Mg2Ge2Sb3P (No. 5); r2SCAN meta-GGA; orientationally averaged effective hole mass (harmonic average) 0.168 m₀
intermetallic CoNi2Cu2Al5 (No. 99); HSE06 hybrid DFT; average DOS within approximately ±0.2 eV of the Fermi level 0.195 states/eV per atom; DOS spin polarization near EF -7.25 %; GH 82.79 GPa; Hill-averaged Young's modulus 208.3 GPa; stiffness matrix element C11 210.5 GPa; stiffness matrix element C12 118.8 GPa
ScAl4N5 (Immm), -2.4% biaxial strain in the (001) plane; r2SCAN meta-GGA; lattice parameter a 2.842 Å; cell parameter along the b axis 4.099 Å; c-axis lattice parameter 14.74 Å; mass per unit volume 4.312 g/cm^3; average nearest-neighbor distance ⟨dNN⟩ 1.998 Å; minimum first-shell distance around Al 1.970 Å
HgBeS2 (mercury beryllium sulfide) (No. 160); DFT (PBEsol); electron band mass 0.14 m₀
PdSi (P63/mmc), at 3 GPa; r2SCAN meta-GGA; mean atomic volume 15 Å3/atom; vs measured: PdSi (Pnma) at ambient pressure: volume 14.65 Å³/atom (diffraction)
ScC2 (scandium carbide) (No. 15); HSE06 hybrid DFT; calculated bandgap energy 0.0 eV
La6SbBi5 (C2/m), -0.75% uniaxial strain along [100]; r2SCAN meta-GGA; average DOS within approximately ±0.4 eV of the Fermi level 0.121 states/eV per atom; E_strain 0.439 meV atom⁻¹; uniaxial stress (+ tensile, − compressive) -0.487 GPa
intermetallic Pt3AuSn8 (No. 148), at a pressure of 4.5 GPa; r2SCAN meta-GGA; mean atomic volume 23 Å3/atom